Computed values

## AgLi2Y (F-43m)
PET-OMAD-S (machine-learned potential) results
bulk modulus B0: 40 GPa

## AsSeU (P4/nmm)
PBEsol results
total magnetic moment per atom: 0.75 μ_B/atom
lab value: saturation moment per atom = 0.43 μB (4.2 K, spontaneous moment from easy-axis magnetisation)

## Co4Fe2SiZn (P4/mmm), 1 + 1 superlattice
r2SCAN results
density of states within about 0.4 eV of the Fermi energy: 0.440 states/eV per atom
spin polarization P close to the Fermi level: -14.32 %
Hill-averaged shear modulus GH: 110.5 GPa
isotropic Young's modulus in the Voigt–Reuss–Hill (VRH) scheme: 282.1 GPa
maximum site-projected spin moment: 2.973 μB
orbital moment m_orb of the most strongly magnetic element: 0.037 μB

## Co3MoNb2Ti2 (P4mm), 2 + 2 superlattice
r2SCAN results
total magnetic moment per atom: 0.46 μ_B/atom

## AgCu6In (P-6m2)
PBEsol results
ΔEf: 0.03 eV atom⁻¹

## TaRu2In (Fm-3m)
PBEsol results
calculated E_gap: 0.00 eV

## MnPtS2Se2 (P2_1/m), 2 + 2 superlattice
r2SCAN+rVV10 results
crystal density: 6.500 g/cc
average nearest-neighbor distance: 2.415 Å
length of lattice vector a: 6.125 Å
b-axis lattice constant: 3.558 Å
c: 11.07 Å
conventional-cell β: 90.39 °

## BiCo2In2Ni2Sb (Pm), 1 + 1 superlattice
vdW-DF-C09 results
density of states within about 0.4 eV of the Fermi energy: 0.846 states/eV per atom

## Ag2BaMg3 (P6/mmm)
r2SCAN results
crystal density: 4.630 g/cc
average nearest-neighbor distance: 3.033 Å
length of lattice vector a: 6.156 Å
c: 4.655 Å
average distance between Ba and its 18 nearest neighbours: 3.757 Å

## Cr2ReTa4W (Pmm2)
r2SCAN results
density of states within about 0.4 eV of the Fermi energy: 0.727 states/eV per atom

## BaCaMg4Sb4 (Cmmm), 1 + 1 superlattice
PET-OMat-S (machine-learned potential) results
ΔEf: -0.62 eV atom⁻¹

## V2RuPt (Pmmm), 1 + 1 superlattice
r2SCAN results
density of states within about 0.4 eV of the Fermi energy: 1.115 states/eV per atom

## GeLiLuPd (F-43m)
TPSS results
electron effective mass: 0.29 m_0

## AsAu4K2P (I-4), 1 + 1 superlattice
r2SCAN results
electron effective mass: 0.32 m_0

## Fe2In (P-3m1)
PBEsol+SOC results
density of states within about 0.4 eV of the Fermi energy: 0.566 states/eV per atom
maximum site-projected spin moment: 2.357 μB
largest single-atom μ_orb (magnitude): 0.059 μB

## ordered Cd0.5Hg0.5Te (P4/nmm), 2 + 2 superlattice
PBEsol results
density of states within about 0.4 eV of the Fermi energy: 0.507 states/eV per atom